Simulation summary

orthorhombic TiZrHf$_{2}$N$_{4}$Br$_{4}$ (Fmm2); MACE-MPA-0+D3(BJ) (machine-learned potential); shear modulus (Hill average) 29.95 GPa; Young's modulus (Hill average) 73.25 GPa; highest zone-centre vibration of the computed cell 770.3 cm⁻¹; energy of mixing from HfZrN2Br2 and HfTiN2Br2 in the Pmm2 structure 0.541 meV/atom; Poisson's ratio (Hill average) 0.223
rhombohedral Zn$_{4}$HgS$_{5}$ (R3m); Stillinger-Weber (force field); shear modulus (Hill average) 23.96 GPa; Young's modulus (Hill average) 65.37 GPa; elastic constant C11 112.5 GPa; elastic constant C12 60.94 GPa; elastic constant C13 63.37 GPa; elastic constant C33 122.2 GPa
SbAs3P4 (P1); PET-MAD-S 1.6+D3(BJ) (machine-learned potential) (remark: doubtful: it relaxed to a cell whose proportions differ from the given one's by over 8%); shear modulus (Hill average) 15.85 GPa; Young's modulus (Hill average) 39.76 GPa; highest zone-centre vibration of the computed cell 344.4 cm⁻¹; energy of mixing from AsP and SbP in the Cmc21 structure 6.312 meV/atom; Poisson's ratio (Hill average) 0.254
orthorhombic Zn$_{6}$Zr$_{3}$Nb$_{2}$Hf (Cmm2); SevenNet-0 (machine-learned potential); shear modulus (Hill average) 11.92 GPa; Young's modulus (Hill average) 33.95 GPa; highest zone-centre vibration of the computed cell 181.4 cm⁻¹; energy of mixing from HfZrZn2 and NbZrZn2 in the P4mm structure -0.294 meV/atom; Poisson's ratio (Hill average) 0.424; longitudinal speed of sound in a polycrystal 3.395 km/s
orthorhombic Al$_{2}$GaAs$_{3}$ (Imm2); PBE; shear modulus (Hill average) 40.13 GPa; Young's modulus (Hill average) 99.89 GPa
tetragonal Zr$_{2}$ScC$_{3}$ (I4/mmm); PET-OMAD-S (machine-learned potential); shear modulus (Hill average) 120.5 GPa; Young's modulus (Hill average) 302.4 GPa; elastic constant C11 358.7 GPa; elastic constant C12 163.9 GPa; elastic constant C13 94.24 GPa; elastic constant C33 424.1 GPa
rhombohedral SnZn$_{2}$GeO$_{6}$ (R3); rigid-ion Morse (force field); shear modulus (Hill average) 72.11 GPa; Young's modulus (Hill average) 188.9 GPa; highest zone-centre vibration of the computed cell 808.7 cm⁻¹; energy of mixing from ZnSnO3 and ZnGeO3 in the R-3 structure 9.396 meV/atom; Poisson's ratio (Hill average) 0.310; longitudinal speed of sound in a polycrystal 6.273 km/s
Ga2AlN2As (P3m1); PET-OMat-S (machine-learned potential); shear modulus (Hill average) 49.96 GPa; Young's modulus (Hill average) 130.1 GPa; elastic constant C11 172.2 GPa; elastic constant C12 69.62 GPa; elastic constant C13 70.19 GPa; elastic constant C33 225.2 GPa
orthorhombic NiFe$_{5}$ (Cmmm); MACE-MPA-0 (machine-learned potential); shear modulus (Hill average) 80.09 GPa; Young's modulus (Hill average) 209.4 GPa; Poisson's ratio (Hill average) 0.307; longitudinal speed of sound in a polycrystal 6.022 km/s; transverse speed of sound in a polycrystal 3.179 km/s; elastic Debye temperature 464.7 K
AlSb; PBEsol; shear modulus (Hill average) 28.80 GPa; Young's modulus (Hill average) 73.35 GPa; elastic constant C11 80.58 GPa; elastic constant C12 40.62 GPa; elastic constant C44 36.80 GPa [lab value: shear modulus 31.9 GPa, Young's modulus 79.4 GPa (zincblende, isotropic polycrystal average), C11 89.4 GPa (cubic ZnS structure), C12 43.41 GPa (zinc blende, 300 K), C44 41.5 GPa (single crystal, 298 K, adiabatic)]
rhombohedral Al$_{5}$P$_{2}$As$_{3}$ (R3m); MACE-MPA-0+D3(BJ) (machine-learned potential); shear modulus (Hill average) 37.36 GPa; Young's modulus (Hill average) 98.86 GPa; elastic constant C11 151.5 GPa; elastic constant C12 67.66 GPa; elastic constant C13 58.43 GPa; elastic constant C33 166.8 GPa
monoclinic TiHfN$_{2}$ (C2/m); PET-OMAD-S (machine-learned potential); shear modulus (Hill average) 150.3 GPa; Young's modulus (Hill average) 379.1 GPa; Poisson's ratio (Hill average) 0.261; longitudinal speed of sound in a polycrystal 6.770 km/s; transverse speed of sound in a polycrystal 3.851 km/s; elastic Debye temperature 583.6 K
Hf2ZrS5Se (P3m1); MACE-MPA-0+D3(BJ) (machine-learned potential); shear modulus (Hill average) 23.93 GPa; Young's modulus (Hill average) 60.26 GPa; elastic constant C11 145.3 GPa; elastic constant C12 28.76 GPa; elastic constant C13 10.42 GPa; elastic constant C33 46.31 GPa
orthorhombic AlGaAsP (I2$_{1}$2$_{1}$2$_{1}$); r2SCAN; shear modulus (Hill average) 50.17 GPa; Young's modulus (Hill average) 124.9 GPa; energy of mixing from GaAlAs2 and GaAlP2 in the P-4m2 structure 3.464 meV/atom; Poisson's ratio (Hill average) 0.244; Vickers hardness (empirical estimate) 7.576 GPa; longitudinal speed of sound in a polycrystal 6.168 km/s
orthorhombic Ag$_{4}$CuMg$_{3}$ (C222); EAM (force field) (remark: doubtful: it relaxed to a cell whose proportions differ from the given one's by over 8%); shear modulus (Hill average) 19.81 GPa; Young's modulus (Hill average) 54.86 GPa; highest zone-centre vibration of the computed cell 340.8 cm⁻¹; energy of mixing from Mg3Cu5 and Mg3Ag5 in the C222 structure -1.752 meV/atom; Poisson's ratio (Hill average) 0.385; longitudinal speed of sound in a polycrystal 4.040 km/s
cubic BAs (F-43m); AM05; shear modulus (Hill average) 128.7 GPa; Young's modulus (Hill average) 295.5 GPa; elastic constant C11 277.0 GPa; elastic constant C12 71.46 GPa; elastic constant C44 149.6 GPa; Poisson's ratio (Hill average) 0.148 [lab value: shear modulus 128 GPa (zincblende, single crystal, averaged), Young's modulus 388 GPa (cubic, single crystal), C11 291 GPa (single crystal, 295 K, picosecond interferometry), C12 79.5 GPa (cubic, single crystal, 298 K), C44 149 GPa (zinc blende, single crystal, 300 K, picosecond ultrasonics with literature bulk modulus), Poisson's ratio 0.22 (cubic)]
Ga3B3AsSb5 (Cm); PET-OMat-S (machine-learned potential); shear modulus (Hill average) 38.91 GPa; Young's modulus (Hill average) 97.07 GPa; highest zone-centre vibration of the computed cell 538.0 cm⁻¹
tetragonal Co$_{12}$NbTaTi$_{2}$ (I4/mmm); SevenNet-0 (machine-learned potential); shear modulus (Hill average) 58.63 GPa; Young's modulus (Hill average) 159.8 GPa; highest zone-centre vibration of the computed cell 259.7 cm⁻¹; energy of mixing from TiTaCo6 and TiNbCo6 in the P4/mmm structure -0.583 meV/atom
TiO$_{2}$ (anatase); r2SCAN; shear modulus (Hill average) 61.99 GPa; Young's modulus (Hill average) 168.5 GPa; elastic constant C11 364.9 GPa; elastic constant C12 158.5 GPa; elastic constant C13 153.4 GPa; elastic constant C33 210.6 GPa [lab value: TiO2 (phase not stated): shear modulus 115 GPa, Young's modulus 280 GPa (typical, dense ceramic)]
hexagonal WTaS$_{2}$Se$_{2}$ (P$\bar{6}$m2); PBE+D3(BJ); shear modulus (Hill average) 38.36 GPa; Young's modulus (Hill average) 94.59 GPa; elastic constant C11 201.0 GPa; elastic constant C12 48.61 GPa; elastic constant C13 10.93 GPa; elastic constant C33 70.10 GPa
monoclinic Al$_{3}$GaIn$_{2}$P$_{6}$ (Cm); PET-MAD-S 1.6 (machine-learned potential); shear modulus (Hill average) 40.20 GPa; Young's modulus (Hill average) 102.1 GPa; highest zone-centre vibration of the computed cell 417.0 cm⁻¹; energy of mixing from GaAlP2 and InAlP2 in the R3m structure -2.013 meV/atom; Poisson's ratio (Hill average) 0.270; Vickers hardness (empirical estimate) 6.070 GPa
orthorhombic NiPdGeSi (Pmn2$_{1}$); MACE-MPA-0 (machine-learned potential); shear modulus (Hill average) 53.80 GPa; Young's modulus (Hill average) 142.8 GPa
rhombohedral Cs$_{2}$SBr$_{3}$I$_{3}$ (R3m); SevenNet-l3i5+D3(BJ) (machine-learned potential); shear modulus (Hill average) 3.03 GPa; Young's modulus (Hill average) 8.31 GPa; elastic constant C11 16.10 GPa; elastic constant C12 9.14 GPa; elastic constant C13 7.26 GPa; elastic constant C33 16.45 GPa
trigonal ZnHgMgTe$_{3}$ (P3m1); PET-OMat-S (machine-learned potential); shear modulus (Hill average) 14.47 GPa; Young's modulus (Hill average) 38.34 GPa; elastic constant C11 59.36 GPa; elastic constant C12 27.03 GPa; elastic constant C13 22.96 GPa; elastic constant C33 63.19 GPa